Simulation summary

Task: estimate the PBEsol result for Al3S4 (space group Fd-3m) (+3.38% shear deformation between [001] and [110]).
Answer: average nearest-neighbour interatomic distance 2.329 Å, shortest Al nearest-neighbour distance 2.290 Å and longest Al–neighbour distance in the first coordination sphere 2.439 Å

Q: What does SevenNet-l3i5 (machine-learned potential) give for alpha2-Ti3Ga (remark: without LO-TO splitting)?
A: The highest phonon wavenumber at q = 0 (without LO–TO splitting) is 254 cm-1.

Task: estimate the MACE-MPA-0 (machine-learned potential) result for LiAgTe (space group F-43m).
Answer: bulk elastic modulus 36 GPa

Q: What does MACE-MPA-0 (machine-learned potential) give for ordered Li3Cd0.5Zn0.5 (space group R-3m)?
A: The cell volume per atom is 17.7 Å^3/atom.

Task: estimate the PBE result for In6GaAs7 (space group R3m) (+1% (0001) biaxial strain, out-of-plane dimension fixed).
Answer: strain-induced change in total energy 2.049 meV atom⁻¹ and half-trace of the in-plane stress tensor (compression negative) 1.145 GPa

Task: estimate the PBE+D3 result for InNa2AgO2 (space group I4mm).
Answer: lowest zone-center optical phonon frequency (negative if imaginary) 30.56 cm-1

Q: What does r2SCAN give for ordered WSe1.5S0.5 (space group R3m) (remark: doubtful: it includes the strain energy of another functional's geometry)?
A: The relative energy vs. Cm ordering is 0.362 meV atom⁻¹.

Q: What does PBE+D3(BJ) give for LiBiO2 (space group P4mm)?
A: The formation energy per atom is -1.49 eV/atom.

Q: What does PBEsol give for MoCrGe2S2 (space group P2/m) (+3% (001) biaxial strain, out-of-plane dimension fixed)?
A: The magnetization M is 0.00 μ_B/atom.

Task: estimate the PBE result for ScTaGe4 (space group F222).
Answer: a-axis length 5.161 Å, lattice parameter b 8.830 Å, c-axis lattice parameter 9.046 Å, mass density 8.321 g/cm3, average nearest-neighbour interatomic distance 2.698 Å and shortest Sc nearest-neighbour distance 2.709 Å

Q: What does PET-OMat-S (machine-learned potential) give for NbW3C2N2 (space group Pmm2)?
A: The cell volume per atom is 10.7 Å^3/atom.

Q: What does SevenNet-l3i5 (machine-learned potential) give for TaTiRu2Co2 (space group Imm2) (biaxial ε∥ = -4.5%, (010) plane)?
A: The cell volume per atom is 13.4 Å^3/atom.

Task: estimate the SCAN result for cubic perovskite RbBiO3 (space group Pm-3m) (on the lattice of CsBiO3).
Answer: near-Fermi-level density of states (DOS, window half-width ≈ 0.2 eV) 0.437 states/eV per atom

Q: What does PBE give for In3Br2I (space group P-6m2)?
A: The calculated E_gap is 0.83 eV.

Q: What does RPBE+D3 give for ordered Ge0.25Si0.75O2 (space group Immm) (biaxial ε∥ = +0.75%, (001) plane)?
A: The strain-induced change in total energy is 1.824 meV atom⁻¹ and the half-trace of the in-plane stress tensor (compression negative) is 5.619 GPa.

Q: What does PBE give for TiCoPtAl (space group Pmmm)?
A: The magnetization M is 0.22 μ_B/atom.

Task: estimate the PBE+U result for K3NiF5 (space group P4/mbm).
Answer: magnetization M 0.22 μ_B/atom

Q: What does PBEsol give for ZrTa3WC5 (space group Cm) (+1.5% (010) biaxial strain, out-of-plane dimension fixed)?
A: The average nearest-neighbour interatomic distance is 2.213 Å, the shortest C nearest-neighbour distance is 2.183 Å and the longest C–neighbour distance in the first coordination sphere is 2.333 Å.

Task: estimate the PBEsol result for BaCuF4 (space group Cmc21).
Answer: longest Cu–neighbour distance in the first coordination sphere 2.183 Å

Q: What does PBE give for PbSrZr2O6 (space group Pmm2)?
A: The bulk elastic modulus is 118 GPa.

Q: What does GFN1-xTB (tight binding) give for CoPtNi2Si4 (space group Pm) (remark: doubtful: it relaxed to a cell whose proportions differ from the given one's by over 8%)?
A: The lowest zone-center optical phonon frequency (negative if imaginary) is 75.44 cm-1.

Q: What does LAK give for TiHfCN (space group P4/mmm) (-1.6% biaxial strain in the (100) plane)?
A: The near-Fermi-level density of states (DOS, window half-width ≈ 0.2 eV) is 0.276 states/eV per atom and the average vF is 7.092 10⁵ m/s.

Q: What does PBEsol give for Sr3P4 (space group Fdd2)?
A: The a-axis length is 14.15 Å, the lattice parameter b is 17.21 Å, the c-axis lattice parameter is 5.793 Å, the mass density is 3.641 g/cm3, the average nearest-neighbour interatomic distance is 2.576 Å and the shortest P nearest-neighbour distance is 2.232 Å.
In the lab, it shows a = 14.3, b = 17.372, c = 5.839 Å (on the paper's own axes).

Task: estimate the r2SCAN result for MgCd5S6 (space group P31m) (+1% [0001] uniaxial strain).
Answer: average strain perpendicular to the loading direction -0.324 %